Computed values

Compound  Symmetry  lab value  Theory  Bulk modulus [GPa]
Cr₁₁Si₂₄W  F222, #22  -  r2SCAN  217
Bi₁₅MoS₄₈Sc₁₆  R3, #146  -  r2SCAN  67
Ba4GaSbO8  Cmmm  -  r2SCAN  99
CrO₆TaTi  P4₂nm, #102  -  r2SCAN+U  235
CaGaSn  P6₃/mmc, #194  -  r2SCAN  47
SiY₂  Cmcm, #63  -  PBEsol  60
In15CrSe16S8  Cm  -  r2SCAN+rVV10  18
B₄LaRu₄  P4₂/n, #86  -  r2SCAN  235
N₃ScZr₂  P3̄m1, #164  -  r2SCAN  245
LuO₃Y  P6₃/mmc, #194  -  r2SCAN  152
Ga₆O₁₄Sr₅  P2₁/c, #14  -  r2SCAN+rVV10  100
In₂OY₄  I4/mmm, #139  -  r2SCAN+rVV10  73
AlB2-type B₂Cr  -  bulk modulus 240.2 GPa (single crystal, 300 K, rectangular parallelepiped resonance)  PBEsol  276
Ba₂Bi₄Cd₃  Cmce, #64  -  r2SCAN  38
MoPbTi₂  P4/mmm, #123  -  r2SCAN+rVV10  143
Au₄Cu₅  I4/mmm, #139  -  r2SCAN  157